Compound  Symmetry  Case  Functional  Remark  Result  observed
ZrTi4Co  P4/mmm  W substituting for Zr, 1 in 4  r²SCAN  doubtful  substitution energy E$_{sub}$ 0.68 eV  -
Mo$_{3}$Pb  Pm$\bar{3}$n  -  PET-OMat-S (machine-learned potential)  -  volume 17.3 Å^3/atom  -
Ta$_{2}$W$_{4}$GaB$_{7}$  C2  -  r²SCAN  -  average nearest-neighbor distance around B (CN = 2) 1.875 Å; average nearest-neighbor distance around Ga (CN = 2) 2.035 Å  -
Ta$_{2}$W  I4/mmm  (001) surface plane, slab thickness = 4.9 Å  PET-OMat-S (machine-learned potential)  -  surface energy σ 2.69 J/m²  -
YFe$_{4}$Si$_{2}$  P4$_{2}$/mnm  (100) surface plane, slab thickness = 10.5 Å  PBEsol  -  WF 4.65 eV  -
Ti$_{2}$HfIr$_{2}$CoAlGa  I2$_{1}$2$_{1}$2$_{1}$  -  HSE06  -  volume 14.7 Å^3/atom  -
MoRh2  Cmcm  neutral O interstitial, 36-atom cell, Rh-rich  r²SCAN  -  E$_{f}$ 0.33 eV  -
Cd$_{4}$Hg$_{2}$S$_{5}$Se  P3m1  neutral interstitial Ne atom, 36 atoms per supercell  r²SCAN  -  largest host-atom relaxation distance 0.191 Å  -
MnFe$_{3}$Co  Cmmm  -  PBEsol  -  isotropic aggregate V$_{P}$ 6.590 km/s; isotropic aggregate V$_{S}$ 3.534 km/s; Debye temperature from elastic constants 530.8 K  -
wurtzite-derived ZnSiN$_{2}$  -  Fe atom occupying a Si lattice site, 12.5% Fe substitution  PBEsol+DMFT  -  largest paramagnetic-state d-shell local moment at long times 3.794 Bohr magnetons; maximum instantaneous local moment of a d shell 3.928 Bohr magnetons  -
Al$_{2}$PSb  R3m  (11$\bar{2}$0) surface plane, slab thickness = 8.2 Å  PBEsol  -  electron affinity χ 4.35 eV  -
Ti$_{5}$Se$_{4}$  I4/m  Bi atom occupying a Ti lattice site (7-fold site), 20% Bi substitution  r2SCAN+SOC  -  mean density of states in a window of roughly ±0.4 eV centred on E$_{F}$ 0.705 states/eV per atom  -
Ti$_{8}$C$_{3}$N$_{4}$  C2/m  neutral vacancy on the Ti sublattice (next to 3 C and 2 N), relative to the pure elements, supercell of 30 atoms  HSE06  doubtful: it includes the strain energy of another functional's geometry  E$_{f}$ 5.63 eV  -
Hf3Rh2Al3  P-62m  Ge substituting for Al, 1 in 9  HISS  -  mean density of states in a window of roughly ±0.4 eV centred on E$_{F}$ 0.319 states/eV per atom  -
ScRhAu$_{2}$  I$\bar{4}$m2  (100) surface plane, slab thickness = 6.1 Å  HSE06  -  mean density of states in a window of roughly ±0.2 eV centred on E$_{F}$ 0.370 states/eV per atom  -
VMoSi  -  film, in (10$\bar{1}$0) orientation,, roughly 12 angstroms thick, using the ordered phase's crystallographic axes, outermost vanadium atoms replaced by hafnium  HSE12  -  mean density of states in a window of roughly ±0.2 eV centred on E$_{F}$ 0.249 states/eV per atom  -
HfMoN$_{2}$  P$\bar{6}$m2  (11$\bar{2}$0) surface plane, slab thickness = 8.8 Å  PBEsol  -  surface energy σ 2.38 J/m²  -
RuH  Fm-3m  -  PBEsol+SOC  -  mean density of states in a window of roughly ±0.2 eV centred on E$_{F}$ 0.573 states/eV per atom; ⟨v$_{F}$⟩ 5.955 10⁵ m/s  -
PtCoGe  -  (010) film, about 9 Å thick (on the ordered crystal's own axes), with Ni for the outermost Co  PBEsol  -  mean density of states in a window of roughly ±0.2 eV centred on E$_{F}$ 0.759 states/eV per atom; degree of spin polarisation around E$_{F}$ -0.62 %; highest spin magnetic moment among all atomic sites 0.078 Bohr magnetons  -
YScIn$_{2}$N$_{4}$  P2$_{1}$/m  (010) surface plane, slab thickness = 8.3 Å  r²SCAN  -  IP 4.00 eV  -
CaAuSb  P6$_{3}$mc  (11$\bar{2}$0) surface plane, slab thickness = 4.6 Å  PBEsol  -  surface energy σ 0.84 J/m²  -
BaTiS$_{4}$  C2/c  (001) surface plane, slab thickness = 11.1 Å  HSE06  -  surface energy σ 0.24 J/m²  -
Ge$_{2}$Si$_{5}$  Cm  neutral vacancy on the Ge sublattice (site 2 of 4), 42 atoms per supercell  vdW-DF-cx  -  calculated highest occupied to lowest unoccupied eigenvalue gap 0.000 eV  -
La$_{4}$Rh  I4$_{1}$/amd  -  r²SCAN  -  mean density of states in a window of roughly ±0.4 eV centred on E$_{F}$ 1.162 states/eV per atom  -
Cs$_{2}$RbNbOF$_{5}$  I4mm  (100) surface plane, slab thickness = 6.6 Å  r2SCAN+D3(BJ)-ATM  -  WF 1.87 eV  -
trirutile MgTa$_{2}$O$_{6}$  -  Pb atom occupying a Mg lattice site, 1-in-4 replacement  HLE16  -  calculated largest gap near E$_{F}$ 1.396 eV; calculated highest occupied to lowest unoccupied eigenvalue gap 1.396 eV  undoped MgTa2O6 (P42/mnm): band gap 4.28 eV (absorption edge in optical transmission)
SnAl2O4  Ama2  -  HSE06  -  calculated largest gap near E$_{F}$ 4.668 eV; calculated highest occupied to lowest unoccupied eigenvalue gap 4.668 eV  -
HfZr$_{3}$Au$_{2}$  P4mm  (110) surface plane, slab thickness = 9.2 Å  PBEsol  -  WF 3.90 eV  -
Hf$_{2}$ZrNi$_{2}$Si$_{3}$  C2/m  -  PET-OMat-S (machine-learned potential)  -  G$_{VRH}$ 90.29 GPa; isotropic Young's modulus in the Voigt–Reuss–Hill (VRH) scheme 228.2 GPa; Voigt-Reuss-Hill Poisson ratio ν$_{VRH}$ 0.264  -
Sc2ZnAl3  P63/mmc  -  r2SCAN+rVV10  -  volume 17.5 Å^3/atom  -
Sc$_{4}$RhNi$_{2}$Zn  R$\bar{3}$m  In atom occupying a Zn lattice site, 1-in-4 replacement  HSE06  -  mean density of states in a window of roughly ±0.4 eV centred on E$_{F}$ 0.471 states/eV per atom  -
Pb$_{3}$SnSSe$_{3}$  Pmm2  neutral vacancy on the Se sublattice (site 3 of 3), 32 atoms per supercell  r²SCAN  -  mean outward relaxation of the nearest neighbours around the defect -0.136 Å; largest host-atom relaxation distance 0.554 Å  -